Computed values

| compound | symmetry | case | theory | result | experimental value |
|---|---|---|---|---|---|
| NaInSi2O6 | C2/c | - | DD-RSH-CAM with spin-orbit coupling | offset of the lowest direct gap above the band gap calculated with DD-RSH-CAM 0.15 eV | - |
| (10$\bar{1}$2) BiInTeO$_{6}$ surface | #163 | - | r²SCAN | surface energy 0.81 J/m^2 | - |
| NaRh4Ge6 | I-42m | - | r²SCAN | K$_{0}$ 134 GPa | - |
| CaFe$_{4}$As$_{3}$ | #62 | - | r²SCAN | cell volume per atom 16.6 A^3/atom | volume = 16.00 Å³/atom (80 K, diffraction) |
| LaPd4Au2 | I4/mmm | - | r²SCAN | average formation energy E$_{f}$ for a vacancy set 0.84 eV | - |
| (1 0 0) AgZnInTe$_{3}$ surface | #20 | - | r²SCAN+rVV10 | surface energy 0.45 J/m^2 | - |
| ScPd15Cu4 | P4/mmm | interstitial S | r²SCAN | E$_{b}$ of one added S atom -0.49 eV; ΔV$_{rel}$(S_i) 19.8 Å^3; net cell magnetic moment change ΔM for one added S atom 0.00 μ_B | - |
| Ag16Cu8PdP7Se32 | P1 | - | r²SCAN | net spin moment 0.00 μB/atom | - |
| InGa2AlO6 | Cm | ion: Cu, by: interstitial, directions: 1 | HSE06 (on a learned potential's structures, which DFT didn't relax again where its forces were small, with any size correction from that potential's own relaxations, and in HSE06's lattice) | HSE06 diffusion barrier for interstitial copper along the most favourable path 0.222 eV | - |
| (1 1 0) Pb$_{2}$MgTeO$_{6}$ surface | #12 | - | r²SCAN+U | surface energy 0.90 J/m^2 | - |
| (0 1 0) La(CN$_{2}$)F surface | #63 | - | r²SCAN | surface energy 0.71 J/m^2 | - |
| Ag$_{3}$PSe$_{4}$ | #31 | temperature: 300, carriers: electrons, doping: 19 | r²SCAN | AMSET n-type PF_best/PF_worst at 300 K and the optimal doping for the best axis 1.5; peak dimensionless figure of merit for electron carriers at 300 K with an assumed phonon thermal conductivity κ$_{ph}$ 0.18; electron deformation potential 4.6 eV; electronic dielectric constant supplied to AMSET 8.2; static dielectric constant used in AMSET 11.3 | - |
| Ag$_{8}$MgAl$_{7}$O$_{16}$ | #164 | - | r²SCANh | largest site-resolved magnetic moment 0.07 μ_B; volume magnetization μ$_{0M}$ 0.03 T | - |
| (10$\bar{1}$0) Lu$_{3}$Pt$_{5}$ surface | #189 | - | r²SCAN | WF 4.07 eV | - |
| (0 0 1) Ba$_{3}$Al$_{2}$Si$_{2}$ surface | #71 | - | BEEF-vdW, on RPBE's structures | H adsorption energy (BEEF-vdW) 0.02 eV; S adsorption energy (BEEF-vdW) -2.62 eV; difference in adsorption energies ΔE$_{ads}$(H) − ΔE$_{ads}$(S) at the BEEF-vdW level 2.64 eV | - |
| InAlSb$_{2}$ | #115 | - | r²SCAN | calculated E$_{gap}$ 0.94 eV | - |